Computed values

Calculations on CaAl2Si2-type BaCd2As2 (P-3m1) with DFT-HSE06 yield a calculated smallest direct gap of 0.92 eV, a calculated electronic band gap Eg with SOC included of 0.81 eV, a density of 6.14 g cm⁻³ and a signed distance to the hull of all other phases (positive above) of -88 meV/atom. Experiment gives BaCd2As2 (P-3m1) a band gap of 0.73 eV (powder, photoluminescence) and a band gap of 0.4 eV (CaAl2Si2-type trigonal, ceramic, four-probe electrical resistivity versus temperature).
With DFT-r2SCAN, we obtain for orthorhombic AgC3ON3 (No. 61) a single-particle level of the hole polaron measured from the VBM of 0.42 eV and an energy gain upon hole self-trapping of 0.15 eV.
Calculations on LuInO3 (P63cm) with DFT-HSE06 yield a magnetization M of 0.00 μB per atom.
With DFT-PBEsol, we obtain for rhombohedral Mo3N2 (No. 166) a magnetization M of 0.00 μB per atom.
With DFT-r2SCAN, we obtain for cubic CdIr (No. 221) a mean atomic volume of 16.5 Å3/atom.
With DFT-r2SCAN, we obtain for the cubic PbCoHf(110) surface (No. 216) (NM calculation) a surface energy σ of 1.48 J/m^2.
With r²SCAN+rVV10, we obtain for the orthorhombic CdHg2SeS2(100) surface (No. 36) an ionisation energy of 5.42 eV.
With DFT-r2SCAN, we obtain for monoclinic Zr8C3O2 (No. 12) a mean atomic volume of 15.4 Å3/atom.